{"formula": "ordered Ge0.2Si0.8", "sg": "C2/m", "xc": "MACE-MPA-0 (machine-learned potential)", "mean atomic volume [Å³/atom]": 21.0}
{"formula": "Si2GeN4", "sg": "P21/m", "xc": "PET-OMat-S (machine-learned potential)", "mean atomic volume [Å³/atom]": 11.3}
{"formula": "Ni3Te2", "sg": "P21/m", "xc": "DFT-PBEsol", "mean atomic volume [Å³/atom]": 16.7, "measured": "volume 17.41 Å³/atom (diffraction)"}
{"formula": "LaY3N4", "sg": "Pm-3m", "xc": "PET-OMat-S (machine-learned potential)", "mean atomic volume [Å³/atom]": 15.8}
{"formula": "ordered NbZr0.5Ti0.5O4", "sg": "I4/mmm", "xc": "MACE-MPA-0 (machine-learned potential)", "mean atomic volume [Å³/atom]": 10.6}
{"formula": "HfMoN2", "sg": "P-6m2", "xc": "DFT-PBEsol", "mean atomic volume [Å³/atom]": 10.5}
{"formula": "Sn2Sb2Te5", "sg": "Cm", "xc": "PET-MAD-S 1.6 (machine-learned potential)", "mean atomic volume [Å³/atom]": 34.0}
{"formula": "ScInAl2O6", "sg": "R3", "xc": "DFT (LDA)", "mean atomic volume [Å³/atom]": 10.1}
{"formula": "GeSb2Te4", "sg": "R3m", "xc": "rev-vdW-DF2", "mean atomic volume [Å³/atom]": 31.2}
{"formula": "HfZrN", "sg": "Pmn21", "xc": "PET-OMAD-S (machine-learned potential)", "mean atomic volume [Å³/atom]": 15.3}
{"formula": "zinc-blende BP", "sg": "F-43m", "xc": "DFT-PBE", "mean atomic volume [Å³/atom]": 11.8, "measured": "volume 11.77 Å³/atom (diffraction)"}
{"formula": "ordered Ba0.5Sr0.5ZrO3", "sg": "Fm-3m", "xc": "DFT-r2SCAN", "mean atomic volume [Å³/atom]": 14.6}